Simulation summary

Experiment gives TeO2 (alpha-TeO2 tetragonal, P41212) a highest zone-centre phonon of 784 cm⁻¹ (single crystal, polarized Raman). Calculations on TeO2 (P3221, No. 154) (element: O) with harmonic phonons in HSE06 (as a correction to r2SCAN's) yield a lowest ω_opt(Γ) from HSE06 (< 0 if imaginary) of 43 cm^-1, an ω_max(Γ) (HSE06, no LO-TO splitting) of 854 cm^-1, a lowest phonon frequency at cell-doubling wavevectors (HSE06, negative if imaginary) of -57 cm^-1, a wavenumber of the largest imaginary mode at the HSE06 level (written as negative, 0 if absent) of -57 cm^-1 and a highest HSE06 phonon frequency of 886 cm^-1.
With HSE06, harmonic, we obtain for MgPd3O4 (Pm-3n) (element: Mg) a lowest ω_opt(Γ) from HSE06 (< 0 if imaginary) of -261 cm^-1, an ω_max(Γ) (HSE06, no LO-TO splitting) of 663 cm^-1, a lowest phonon frequency at cell-doubling wavevectors (HSE06, negative if imaginary) of -212 cm^-1, a wavenumber of the largest imaginary mode at the HSE06 level (written as negative, 0 if absent) of -261 cm^-1 and a highest HSE06 phonon frequency of 682 cm^-1.
With harmonic phonons in HSE06 (as a correction to r2SCAN's), we obtain for LiCuS2 (Pnnm) (element: Cu) a lowest ω_opt(Γ) from HSE06 (< 0 if imaginary) of 65 cm^-1, an ω_max(Γ) (HSE06, no LO-TO splitting) of 396 cm^-1, a lowest phonon frequency at cell-doubling wavevectors (HSE06, negative if imaginary) of 47 cm^-1, a wavenumber of the largest imaginary mode at the HSE06 level (written as negative, 0 if absent) of 0 cm^-1, a highest HSE06 phonon frequency of 401 cm^-1 and an average vibrational frequency calculated with the HSE06 hybrid functional of 221 cm^-1.
Calculations on TlPbZrTaO6 (Aem2, No. 39) (element: Zr) with harmonic phonons in HSE06 (as a correction to r2SCAN's) yield a lowest ω_opt(Γ) from HSE06 (< 0 if imaginary) of 19 cm^-1, an ω_max(Γ) (HSE06, no LO-TO splitting) of 857 cm^-1, a lowest phonon frequency at cell-doubling wavevectors (HSE06, negative if imaginary) of 20 cm^-1, a wavenumber of the largest imaginary mode at the HSE06 level (written as negative, 0 if absent) of 0 cm^-1, a highest HSE06 phonon frequency of 857 cm^-1 and an average vibrational frequency calculated with the HSE06 hybrid functional of 280 cm^-1.
Experiment gives GeO2 (rutile-type, P42/mnm) a highest zone-centre phonon of 873 cm⁻¹ (300 K, micro-Raman spectroscopy). With harmonic phonons in HSE06 (as a correction to r2SCAN's), we obtain for pyrite-type GeO2 (element: Ge) a lowest ω_opt(Γ) from HSE06 (< 0 if imaginary) of 194 cm^-1, an ω_max(Γ) (HSE06, no LO-TO splitting) of 732 cm^-1, a lowest phonon frequency at cell-doubling wavevectors (HSE06, negative if imaginary) of 148 cm^-1, a wavenumber of the largest imaginary mode at the HSE06 level (written as negative, 0 if absent) of 0 cm^-1, a highest HSE06 phonon frequency of 775 cm^-1 and an average vibrational frequency calculated with the HSE06 hybrid functional of 454 cm^-1.
Calculations on CsCuS2 (Cmcm) (element: Cu) with harmonic phonons in HSE06 (as a correction to r2SCAN's) yield a lowest ω_opt(Γ) from HSE06 (< 0 if imaginary) of 6 cm^-1, an ω_max(Γ) (HSE06, no LO-TO splitting) of 407 cm^-1, a lowest phonon frequency at cell-doubling wavevectors (HSE06, negative if imaginary) of -12 cm^-1, a wavenumber of the largest imaginary mode at the HSE06 level (written as negative, 0 if absent) of -12 cm^-1 and a highest HSE06 phonon frequency of 414 cm^-1.
With harmonic phonons in HSE06 (as a correction to r2SCAN's), we obtain for CuSc3O5 (Pbam, No. 55) (element: Cu) a lowest ω_opt(Γ) from HSE06 (< 0 if imaginary) of 58 cm^-1, an ω_max(Γ) (HSE06, no LO-TO splitting) of 702 cm^-1, a lowest phonon frequency at cell-doubling wavevectors (HSE06, negative if imaginary) of 39 cm^-1, a wavenumber of the largest imaginary mode at the HSE06 level (written as negative, 0 if absent) of 0 cm^-1, a highest HSE06 phonon frequency of 710 cm^-1 and an average vibrational frequency calculated with the HSE06 hybrid functional of 344 cm^-1.
Experimentally, Cu2O (Pn-3m) has a highest zone-centre phonon of 79 meV (Γ4- (Γ15-) mode). Calculations on Cu2O (Cmce, No. 64) (element: Cu) with harmonic phonons in HSE06 (as a correction to r2SCAN's) yield a lowest ω_opt(Γ) from HSE06 (< 0 if imaginary) of 43 cm^-1, an ω_max(Γ) (HSE06, no LO-TO splitting) of 639 cm^-1, a lowest phonon frequency at cell-doubling wavevectors (HSE06, negative if imaginary) of 24 cm^-1, a wavenumber of the largest imaginary mode at the HSE06 level (written as negative, 0 if absent) of 0 cm^-1, a highest HSE06 phonon frequency of 661 cm^-1 and an average vibrational frequency calculated with the HSE06 hybrid functional of 257 cm^-1.